First-principles data

1. TiRhAl<sub>2</sub> in P3m1, no. 156: GGA-PBEsol bulk modulus 125 GPa
2. Na<sub>8</sub>S<sub>3</sub>O in Pm-3m, no. 221: PET-OMAD-S (machine-learned potential) bulk modulus 31 GPa
3. Sc<sub>3</sub>BPb in Pm-3m, no. 221: GGA-PBEsol bulk modulus 85 GPa
4. RhAl in R-3m, no. 166: GGA-PBEsol bulk modulus 213 GPa
5. ordered Mo<sub>0.5</sub>W<sub>0.5</sub>Al<sub>3</sub> in P4/mmm, no. 123: EAM (force field) (remark: doubtful: it relaxed to a cell whose proportions differ from the given one's by over 8%) bulk modulus 81 GPa
6. TaWMoC<sub>2</sub> in R3m, no. 160: PET-OMat-S (machine-learned potential) bulk modulus 280 GPa
7. CsCl-type PdCa in Pm-3m, no. 221: GGA-PBEsol bulk modulus 63 GPa
8. VW<sub>3</sub>N<sub>4</sub> in P-6m2, no. 187: PET-OMAD-S (machine-learned potential) bulk modulus 351 GPa
9. bcc Tl: GGA-PBEsol bulk modulus 36 GPa; vs measured: Tl (P63/mmc): bulk modulus = 35.4 GPa
10. ScNi in Pm-3m: GGA-PBEsol bulk modulus 119 GPa
11. BeCd<sub>3</sub>Te<sub>4</sub> in P-43m, no. 215: GGA-PBEsol bulk modulus 45 GPa
12. ordered Rb<sub>0.25</sub>Li<sub>0.75</sub>I in Pm-3m, no. 221: GGA-PBEsol bulk modulus 17 GPa
13. Au<sub>2</sub>S in Pn-3m, no. 224: GGA-PBEsol bulk modulus 82 GPa; vs measured: bulk modulus = 16.4 GPa (cubic cuprite-type, powder, 300 K, diamond-anvil cell synchrotron XRD)
14. gray tin (Sn), biaxially strained by -0.5% in the (001) plane: GGA-PBEsol bulk modulus 43 GPa; vs measured: unstrained Sn (diamond cubic (alpha), Fd-3m): bulk modulus = 43 GPa
15. stannite-type Cu<sub>2</sub>CdSiTe<sub>4</sub>: GGA-PBEsol bulk modulus 56 GPa
16. CsCl-type ZrRu: GGA-PBEsol bulk modulus 199 GPa
17. ordered Zn<sub>0.5</sub>Hg<sub>0.5</sub>Te in P-4m2, no. 115: GGA-PBEsol bulk modulus 46 GPa
18. TaReMoP<sub>3</sub> in P-6, no. 174: GGA-PBEsol bulk modulus 242 GPa
19. YCu in R-3m, no. 166: PET-OMAD-S (machine-learned potential) bulk modulus 73 GPa; vs measured: YCu (Pm-3m): bulk modulus = 70.1 GPa (single crystal, from measured single-crystal elastic constants)
20. B2 YTl: GGA-PBEsol bulk modulus 64 GPa
21. thortveitite-type In<sub>2</sub>Si<sub>2</sub>O<sub>7</sub>: GGA-PBEsol bulk modulus 162 GPa
22. ordered Ge<sub>0.25</sub>Si<sub>0.75</sub> in P3m1, no. 156, biaxially strained by -2% in the (0001) plane: GGA-PBEsol bulk modulus 100 GPa
23. HfTi3N2 in Amm2: r²SCAN bulk modulus 211 GPa
24. ordered LiBr<sub>0.25</sub>Cl<sub>0.75</sub> in Pm-3m, no. 221: GGA-PBEsol bulk modulus 33 GPa
25. HfRuPdSi<sub>2</sub> in I-4m2, no. 119: PET-OMAD-S (machine-learned potential) bulk modulus 188 GPa
26. LiBeAs in P4/nmm: GGA-PBEsol bulk modulus 57 GPa
27. rock-salt RbBr in Fm-3m, no. 225: GGA-PBEsol bulk modulus 14 GPa; vs measured: bulk modulus = 16 GPa (4.2 K)
28. Na<sub>3</sub>Sc<sub>2</sub>InS<sub>6</sub> in C2/m, no. 12: GGA-PBEsol bulk modulus 54 GPa
29. RuMo in P-6m2, no. 187: GGA-PBEsol bulk modulus 304 GPa
30. HfCu2In in Fm-3m: GGA-PBEsol bulk modulus 139 GPa
31. TaW2Nb in Pmmm: PET-OMAD-S (machine-learned potential) bulk modulus 224 GPa
32. Ga3P2As in I-4m2: GGA-PBEsol bulk modulus 79 GPa